KPrS2O8 (P-1) by r2SCAN meta-GGA → bulk modulus 50 GPa
ZnZr4GeC2 (P-6m2) by r2SCAN meta-GGA → unscreened plasma energy of free electrons 3.45 eV, least unscreened plasma energy over polarisations 1.31 eV, lowest plasmon 17.07 eV, plasmonic quality −ε1/ε2 at 633 nm 0.00, sunlight absorbed by an opaque piece 46 %, daylight through a 10 nm film 31 %
AmTl3S3 (P2_1/m) by r2SCAN+rVV10 → net moment 0.86 μB per atom
inverse perovskite InNd3N by r2SCAN meta-GGA → mean interband ε2 from 800 to 2500 nm 9.7
VSrKO4 (Pnma) by HSE06 hybrid DFT → theoretical least direct gap 5.52 eV, theoretical band gap with spin-orbit coupling 5.52 eV
C11H12N4O (P-1) by r2SCAN+rVV10 shifted to the HSE06 gap → refractive index at 589 nm (at 18° from a) 1.56, refractive index at 589 nm (at 39° from c) 1.88, refractive index at 589 nm (at 35° from b) 2.01
Zn2Ru2Ge (P4/mbm) by r2SCAN meta-GGA → electrons per atom (filled shells, Ge 4p) 2.8, band centre from the Fermi level (filled shells, Ge 4p) -3.95 eV
Al2O3 (P-31c) by r2SCAN meta-GGA → gap slope with pressure 52.7 meV/GPa, theoretical gap slope with log volume -10.9 eV, theoretical least direct gap slope with log volume -10.9 eV, hydrostatic bulk modulus 206 GPa [measured: Al2O3 (R-3c): bulk modulus = 254 GPa]